{"formula": "BeLa2Sb2Te", "sg": "P-6m2", "case": "at 1.5 GPa", "xc": "r²SCAN+SOC", "V/N [Å^3/atom]": 37.5}
{"formula": "cubic cadmium telluride", "case": "uniaxial strain ∥ [111]: -2.4%", "xc": "r²SCAN", "a-axis lattice constant [Å]": 6.538, "calculated density [g/cm³]": 5.709, "avg. NN distance rNN [Å]": 2.820, "shortest Te–X distance (X in the first shell) [Å]": 2.820, "longest Te bond length in the first coordination shell [Å]": 2.835, "average lateral strain [%]": 0.714, "expt.": "unstrained CdTe (F-43m): a = 6.477 Å; unstrained CdTe (cubic, F-43m): density = 5.86 g/cm³"}
{"formula": "Mg2BVO6", "sg": "R3, No. 146", "case": "uniaxial strain ∥ [11-20]: -4.5%", "xc": "GGA-PBEsol", "V/N [Å^3/atom]": 9.3}
{"formula": "CrNbS4", "sg": "Cmmm", "case": "-2% uniaxial strain along [001]", "xc": "GGA-PBEsol", "total magnetic moment per atom [μB per atom]": 0.39}
{"formula": "FeTaSe4", "case": "2D form, +1.2% uniaxial strain along the shortest lattice vector", "xc": "GGA-PBE", "mean density of states in a window of roughly ±0.2 eV centred on EF [states/eV per atom]": 0.287, "ΔE vs. the undeformed cell [meV/atom]": 1.236, "in-plane uniaxial stress (+ tensile, − compressive) [N/m]": 1.012}
{"formula": "ordered W0.5Mo0.5Si2", "sg": "Cmme, No. 67", "case": "-1% equibiaxial strain in (010)", "xc": "CHGNet 0.3.0 (machine-learned potential)", "V/N [Å^3/atom]": 13.5}
{"formula": "ordered Li2Si0.5Ge0.5O3", "sg": "Cm, No. 8", "case": "uniaxial strain ∥ [001]: -1.2%", "xc": "GGA-PBEsol", "longest Si bond length in the first coordination shell [Å]": 1.699, "average lateral strain [%]": 0.336}
{"formula": "CdHfSi2O7", "sg": "C2, No. 5", "xc": "MACE-MPA-0 (machine-learned potential)", "bulk modulus B0 [GPa]": 143}
{"formula": "AlBN2", "sg": "R3m, No. 160", "xc": "r²SCAN", "formation enthalpy [eV per atom]": -1.08}
{"formula": "CaCl2 (calcium chloride)", "sg": "Fm-3m, No. 225", "xc": "GGA-PBEsol", "hole eff. mass (directional harmonic avg.) [mₑ]": 0.899}
{"formula": "WSn3S7Se", "case": "2D form", "xc": "GGA-PBE", "mean density of states in a window of roughly ±0.2 eV centred on EF [states/eV per atom]": 0.364, "mean 2D Young's modulus [N/m]": 56.56}
{"formula": "LaScAl2O6", "sg": "R32, No. 155", "xc": "SevenNet-l3i5 (machine-learned potential)", "formation enthalpy [eV per atom]": -3.19}